Simulation summary

| crystal | space group | method | remark | result | experimental value |
|---|---|---|---|---|---|
| BiGaS$_{3}$ | R3c | PET-OMAD-S (machine-learned potential) | doubtful: the cell is unstable against strain in DFT | elastic stiffness coefficient c$_{11}$ 92.57 GPa; elastic stiffness coefficient c$_{12}$ 72.79 GPa; elastic stiffness coefficient c$_{13}$ 31.65 GPa; elastic stiffness coefficient c$_{33}$ 82.70 GPa; elastic stiffness coefficient c$_{44}$ -0.41 GPa | - |
| InCd$_{3}$ | Pm-3m | PET-OMat-S (machine-learned potential) | - | elastic stiffness coefficient c$_{11}$ 41.40 GPa; elastic stiffness coefficient c$_{12}$ 29.95 GPa; elastic stiffness coefficient c$_{44}$ -2.36 GPa | - |
| fcc tantalum | - | DFT-PBEsol | doubtful: the cell is unstable against strain in DFT | elastic stiffness coefficient c$_{11}$ 108.3 GPa; elastic stiffness coefficient c$_{12}$ 248.6 GPa; elastic stiffness coefficient c$_{44}$ 53.46 GPa | - |
| CuInBr$_{4}$ | R-3m | MACE-MPA-0 (machine-learned potential) | - | elastic stiffness coefficient c$_{11}$ 7.89 GPa; elastic stiffness coefficient c$_{12}$ 17.63 GPa; elastic stiffness coefficient c$_{13}$ 7.98 GPa; elastic stiffness coefficient c$_{33}$ 8.73 GPa; elastic stiffness coefficient c$_{44}$ 5.46 GPa | - |
| Na$_{3}$SbTe$_{4}$ | Pm-3m | PET-OMat-S (machine-learned potential) | - | elastic stiffness coefficient c$_{11}$ 80.23 GPa; elastic stiffness coefficient c$_{12}$ 2.65 GPa; elastic stiffness coefficient c$_{44}$ -3.59 GPa | - |
| TiSi2 | Fm-3m | DFT-PBEsol | doubtful: the cell is unstable against strain in DFT | elastic stiffness coefficient c$_{11}$ 2.43 GPa; elastic stiffness coefficient c$_{12}$ 146.5 GPa; elastic stiffness coefficient c$_{44}$ -56.16 GPa | - |
| Mn | Im-3m | SevenNet-0 (machine-learned potential) | not the ground state | elastic stiffness coefficient c$_{11}$ 209.4 GPa; elastic stiffness coefficient c$_{12}$ 219.4 GPa; elastic stiffness coefficient c$_{44}$ 81.90 GPa | - |
| copper (Cu) | Fm-3m | DFT-PBE | doubtful | elastic stiffness coefficient c$_{11}$ 171.9 GPa; elastic stiffness coefficient c$_{12}$ 120.7 GPa; Poisson's ratio (Voigt–Reuss–Hill average) 0.340; polycrystalline longitudinal elastic wave velocity v$_{l}$ 4.830 km/s | C11 = 170 GPa (single crystal, 300 K, ultrasonic pulse-echo), C12 = 121 GPa (fcc, single crystal, 298 K), Poisson's ratio = 0.34 (isotropic), longitudinal speed of sound = 5 km/s (298 K) |